r2SCAN+rVV10 gives In5P3S3 (Pmm2) a lattice thermal conductivity along a at 300 K by the Boltzmann equation in r2SCAN of 8.42 W/(m K), a lattice thermal conductivity along b at 300 K by the Boltzmann equation in r2SCAN of 3.52 W/(m K), a lattice thermal conductivity along c at 300 K by the Boltzmann equation in r2SCAN of 4.90 W/(m K), a free path beyond which half of the heat is carried at 300 K by the Boltzmann equation in r2SCAN of 50.2 nm, a mean lattice thermal conductivity with one isotope of each element at 300 K by the Boltzmann equation in r2SCAN of 5.64 W/(m K) and a share of the heat-carrying phonons' scattering that is by four-phonon collisions at 300 K by the Boltzmann equation in r2SCAN of 32.0 %.

r2SCAN meta-GGA predicts that chalcopyrite CuGaTe2 (#122) has a formation energy of -0.34 eV/atom. As measured, it has a formation enthalpy of -168.2 kJ/mol.

an independent-particle absorption spectrum (r2SCAN+U, shifted to HSE06's gap) gives delafossite CuFeO2 (gap: HSE06, wavelength: 589, thickness: 50) a computed height of the onset of absorption above the band gap of 0.19 eV, a refractive index at 589 nm of 3.09 and a birefringence at 589 nm of 0.402.

r2SCAN+rVV10 predicts that ordered CaTe0.5S0.5 (#160) has a volume of 36.5 Å³/atom.

Meep, on r2SCAN gives V4W5Mo2 (#12) a wire-grid extinction ratio at 365 nm of 40.3 dB and a wire-grid transmittance at 365 nm of 63 %.

r2SCAN, with independent particles predicts that Ni2In-type Co2Ge has a film's extinction coefficient k at 365 nm of 2.16 and a film's refractive index n at 365 nm of 2.46.

r2SCAN meta-GGA gives SrGaO(BO3) (Ccc2) a density of 3.72 g/cm³, an energy above competing phases of 0 meV/atom and a cohesive energy of 5.86 eV/atom.

r2SCAN meta-GGA gives LTT La2CoO4 a bulk modulus of 132 GPa.

r2SCAN meta-GGA gives Er4Ni3Si (#25) a plasma energy in r2SCAN of 3.05 eV, a resistivity at 300 K of a square wire 8 nm wide in r2SCAN of 50.2 μΩ cm, a phonon-limited resistivity at 77 K by Ziman's formula of 10.11 μΩ cm, a Drude lifetime of the electrons at 300 K in r2SCAN of 10.1 fs, a rise of the phonon-limited resistivity with temperature at 300 K in r2SCAN of 0.350 % per K and a ratio of the highest to the lowest resistivity by direction in r2SCAN of 4.01.

r2SCAN meta-GGA gives Hf4C3N (C2/m) a shear modulus of 206 GPa and a Young's modulus of 487 GPa.

r2SCAN meta-GGA gives Bi12SbO20 (I23) a density of 8.91 g/cm³, an energy above competing phases of 48 meV/atom, a cohesive energy of 3.90 eV/atom and a states at Fermi level of 0.25 per eV per atom.

r2SCAN meta-GGA gives TmMn2O5 (#55) (gap: HSE06, wavelength: 365, thickness: 500) (remark: 4f levels left out) a computed Kane energy of the transition across the least direct gap of 0.00 eV.

phonons alone in r2SCAN, at 300 K gives CaAg2Ge2 (I4/mmm) a mean free path of electrons at 300 K in r2SCAN, with any correction for spin-orbit coupling of 13.8 nm and a phonon-limited resistivity at 300 K of 11.67 μΩ cm.

HSE06 hybrid DFT gives LiDyOSe (P4/nmm) (remark: 4f levels left out) a computed least direct gap of 3.53 eV.

r2SCAN+rVV10 predicts that Hg3Se2S (Cc) has a density of 7.88 g/cm³, an energy above competing phases of 32 meV/atom, a cohesive energy of 2.00 eV/atom and a states at Fermi level of 0.01 per eV per atom.

r2SCAN meta-GGA gives Th3WN6 (#36) a computed least direct gap of 2.67 eV.

r2SCAN meta-GGA gives CaGeF6 (#148) a density of 3.31 g/cm³, an energy above competing phases of -39 meV/atom and a cohesive energy of 4.68 eV/atom.

r2SCAN meta-GGA gives Sn3WO6 (#146) a static dielectric constant of 19.0.

r2SCAN+rVV10 gives Rb2In2As2O (#12) a magnetic moment of 0.00 μB/atom.

r2SCAN+U gives Bi2Fe2Ga2O9 (#55) a volume of 13.4 Å³/atom. Experiment gives Bi2Fe2Ga2O9 (Pbam) a volume of 13.39 Å³/atom (diffraction).

r2SCAN+rVV10 predicts that KRh2As2 (#139) has a bulk modulus of 57 GPa.

HSE06 hybrid DFT predicts that alpha-GaO(OH) (#62) has a volume of 8.2 Å³/atom. As measured, it has a volume of 8.19 Å³/atom (diffraction).

HSE06 hybrid DFT gives Mg2HgZnS4 (#121) a computed least direct gap of 2.80 eV.

HSE06 hybrid DFT gives Zr3Ni3Sb4 (#220) a lattice thermal conductivity in its best direction at 300 K by the Boltzmann equation in HSE06 of 4.52 W/(m K).